formula	symmetry	system	experiment	functional	remark	result
Lu2Al2GaN5	R-3m	-1.2% uniaxial strain along [1-100]	-	DFT-PBEsol	-	ε(0) 38.2
rhombohedral ordered MgIn₀.₅Al₁.₅O₄	R3̄m	-	-	DFT-PBEsol	-	long-wavelength index of refraction (isotropic average) 1.841; extraordinary minus ordinary refractive index 0.074
cubic ordered Hf₀.₂₅Ti₀.₇₅P	Pm3̄m	-	-	DFT (LDA)	-	volume per atom 15.4 Å³ per atom
trigonal LaPbSbO₆	P312	+1% biaxial strain in the (11-20) plane	-	DFT-PBEsol	-	volume per atom 15.0 Å³ per atom
monoclinic AuGeAs₂	C2/m	-	-	DFT (LDA)	-	near-Fermi-level density of states (DOS, window half-width ≈ 0.2 eV) 0.338 states/eV per atom; mean Fermi speed 8.837 10⁵ m/s
orthorhombic SrGaSi	Pmmm	-	-	optPBE-vdW	without LO-TO splitting	maximum zone-center phonon frequency (no LO-TO splitting) 403 cm⁻¹
Mg4ZnSe5	R3m	at 1.5 GPa	-	DFT-r2SCAN	-	lowest zone-center optical phonon frequency (negative if imaginary) 32.96 cm⁻¹; orientationally averaged electronic relative permittivity εr,∞ 4.637; long-wavelength index of refraction (isotropic average) 2.153; extraordinary minus ordinary refractive index -0.031
triclinic ordered AlSeBr₀.₂₅Cl₀.₂₅I₀.₅	P1	-	-	SG4	-	orientationally averaged electronic relative permittivity εr,∞ 4.258; long-wavelength index of refraction (isotropic average) 2.063
tetragonal Zr₂AgCu	P4/mmm	-	-	DFT-HSE06	-	near-Fermi-level density of states (DOS, window half-width ≈ 0.2 eV) 0.848 states/eV per atom; mean Fermi speed 4.872 10⁵ m/s; stiffness matrix element C11 76.26 GPa; stiffness matrix element C12 130.0 GPa; stiffness matrix element C13 96.57 GPa; stiffness matrix element C33 139.7 GPa
hexagonal Ti₂ZnAl₃	P6₃/mmc	-	-	DFT-PBEsol	-	bulk elastic modulus 120 GPa
rhombohedral LiScSn₂O₆	R3	-	-	DFT-PBEsol	-	ε(0) 14.6
BaSrBiBr	R-3m	-	-	rev-vdW-DF2	-	stiffness matrix element C44 15.14 GPa; highest zone-center phonon frequency of the computed cell 121.0 cm⁻¹; isotropic Poisson ratio (VRH) 0.318; vL (polycrystal) 2.807 km s⁻¹; transverse acoustic velocity vT in polycrystalline form 1.451 km s⁻¹; θD from the mean sound velocity 137.8 K
tetragonal FeO	P4₂/mmc	on the lattice of CuO	FeO (Fm-3m): ordered moment = 4.03 μB (for Fe, for the composition Fe₀.₉₉O, at 8 K, by neutron diffraction, on a powder)	DFT-HSE06	-	largest atomic spin magnetic moment 3.534 μB
hexagonal PdO₂	P6₃mc	+0.5% biaxial strain in the (0001) plane	-	rev-vdW-DF2	-	energy relative to the unstrained structure 0.558 meV atom⁻¹; average in-plane normal stress (+ tensile, − compressive) 1.695 GPa
cubic Ca₃PbF₈	Pm3̄m	-	-	DFT-r2SCAN	-	volume per atom 14.4 Å³ per atom
trigonal ordered ZrPtSe₃.₅Te₀.₅	P3m1	-	-	LDA (VWN)	-	near-Fermi-level density of states (DOS, window half-width ≈ 0.4 eV) 0.257 states/eV per atom
Lu2Sc4Bi3Te3	C2/m	-	-	DFT-r2SCAN	-	density 7.843 g/cm3; average nearest-neighbour interatomic distance 2.985 Å; lattice constant a 7.373 Å; unit-cell edge length b 12.75 Å; cell parameter along the c axis 7.359 Å; angle between the a and c axes of the conventional cell 109.6 degrees
rhombohedral NaBiSeTe	R3m	-	-	revPBE0	-	calculated energy gap 2.41 eV
orthorhombic Ta₃W₄Ru	Pmm2	-	-	DFT-r2SCAN	-	volume per atom 16.6 Å³ per atom
Hf2MoTiN2	Amm2	-	-	PET-MAD-S 1.6 (machine-learned potential)	without LO-TO splitting	maximum zone-center phonon frequency (no LO-TO splitting) 625 cm⁻¹
orthorhombic Hf₂N₂S	Immm	-	-	WC	-	calculated smallest valence-to-conduction band gap at the same k-point 1.999 eV
NaCl-type GaN	-	+1% uniaxial strain along [001]	-	DFT (LDA)	-	energy relative to the unstrained structure 0.744 meV atom⁻¹; uniaxial stress (tension positive) 2.575 GPa
orthorhombic ScTiCo₂	Cmmm	-	-	optB88-vdW	-	near-Fermi-level density of states (DOS, window half-width ≈ 0.4 eV) 0.800 states/eV per atom; spin polarisation of the electronic states near the Fermi level 10.47 %; largest atomic spin magnetic moment 0.632 μB
cubic CdO	Fm3̄m	-	density = 8.27 g/cm³ (halite, calculated from molar volume), a = 4.695 Å (298 K)	rVV10	-	density 7.805 g/cm3; average nearest-neighbour interatomic distance 2.390 Å; lattice constant a 4.781 Å; Cd–neighbour distance averaged over the 2 closest atoms 2.391 Å
bcc V	-	-	volume = 13.78 Å³/atom (diffraction)	DFT-PBEsol	-	volume per atom 12.9 Å³ per atom
wurtzite GaP	-	+1.2% biaxial strain in the (10-10) plane	GaP (P63mc): band gap = 2.19 eV (nanostructure, film, 10 K, photoluminescence excitation)	SCAN0	-	calculated smallest valence-to-conduction band gap at the same k-point 3.027 eV
tetragonal Hf₂Si	I4/mcm	-	-	BEEF-vdW	without LO-TO splitting	maximum zone-center phonon frequency (no LO-TO splitting) 343 cm⁻¹
ZnPSeS2	C2/m	-	-	DD-PBE0	-	calculated energy gap 2.86 eV
cubic MnPt₂Ga	Fm3̄m	-	-	DFT (LDA)	-	volume per atom 14.1 Å³ per atom
TaPd2	Cmcm	-	-	SOGGA	-	transverse acoustic velocity vT in polycrystalline form 2.122 km s⁻¹; θD from the mean sound velocity 286.6 K
monoclinic Ga₂S₃	-	at 2 GPa	Ga2S3 (Cc) at ambient pressure: band gap = 3.2 eV	DFT-HSE06	-	calculated energy gap 3.05 eV
orthorhombic Hf₃VC₄	Pmmm	-	-	DFT-r2SCAN	-	volume per atom 11.6 Å³ per atom